According to sX-LDA, C6H14F2N2O10Sn2 in P-1 has a calculated band gap of 3.77 eV.

At the HSE level, barium zirconium oxide in I4/mcm, No. 140 shows a calculated band gap of 4.81 eV. Measurements on BaZrO3 (perovskite, Pm-3m) find a band gap of 5.0 eV (powder, optical spectroscopy).

According to r²SCAN, CuNbO₃ in C2/m, No. 12 (uniaxial [001] strain of +1.5%) has a calculated band gap of 1.30 eV. Experiment gives unstrained CuNbO3 (C2/m) a band gap of 2.0 eV.

At the GGA-PBEsol level, Ti₆NiAl in Pm-3, No. 200 shows a calculated band gap of 0.00 eV.

According to HSE, K₂Cd in P6/mmm, No. 191 has a calculated band gap of 0.00 eV.

According to HSE, Pt₂Si₃ in P-3m1, No. 164 has a calculated band gap of 0.00 eV.

At the HLE17 level, HfMoZr4N6 in Pm (+1.2% uniaxial strain along [001]) shows a calculated band gap of 0.00 eV.

According to HSE06+D3, W₂MoSe₆ in P-6m2, No. 187 (under 0.5 GPa pressure) has a calculated band gap of 1.52 eV.

At the HSE03 level, Ti₂Mo₃ in R-3m, No. 166 (at the lattice parameters of V₂Mo₃) shows a calculated band gap of 0.00 eV.

At the GGA-PBEsol level, 2H delafossite YCuO₂ (under biaxial strain of -1.5% in the (0001) plane) shows a calculated band gap of 2.74 eV. Experiment gives unstrained YCuO2 (phase not stated) an optical gap of 3.5 eV.

According to HSE12s, barium bismuth oxide in Pm-3m, No. 221 (under 2 GPa pressure) has a calculated band gap of 0.00 eV.

According to MS-PBEl, TiCr5Ga2 in P-4m2 (+3% uniaxial strain along [100], other dimensions held) has a calculated band gap of 0.00 eV.